First-principles data

rhombohedral Mn2ZnC (R-3m), (11-20) facet, film 7.0 angstroms in thickness / HSE06 / net moment 1.51 μB per atom
MoO3-II (P21/m), Mg substituting for Mo, 1 in 8 / r2SCAN+rVV10 / net spin moment of the cell 2 μB / largest spin moment on one atom 0.709 μB
monoclinic Nb10LiGa7 (Cm), closely spaced dopants / MACE-MPA-0 (machine-learned potential) (remark: doubtful: the cells may differ in a second way, such as a distortion that only some of them made, so their differences needn't come from the stated change) / interaction energy of the pair (negative for attraction) -0.690 eV
SrV2O6 (C2/m) / MS2 / volume 13.0 Å³ per atom [expt.: SrV2O6 (Pnma): volume = 12.49 Å³/atom (diffraction)]
purple plague (AuAl2) (Fm-3m), Mg substituting for Al, 12.5% Mg / HISS (remark: doubtful) / density of states within about 0.4 eV of the Fermi level 0.324 states/eV per atom
monoclinic PtNiSb4 (P2/m), (1 1 0) facet, film 6.3 angstroms in thickness / HSE06 / ionization potential 4.75 eV
LaAgSeTe (P21/c), neutral Se-on-Te antisite, 32-atom cell / HSE06 / mean outward shift of the defect site's first shell of neighbours -0.064 Å / largest shift of a host atom 0.124 Å
orthorhombic Ti3TaC3 (Cmcm) / PET-OMAD-S (machine-learned potential) / volume 11.4 Å³ per atom